With HSE06, we obtain for Cr$_{2}$N (P$\bar{3}$1m, #162) a volume per atom of 11.1 Å3/atom. As measured, it has a volume of 9.97 Å³/atom (diffraction).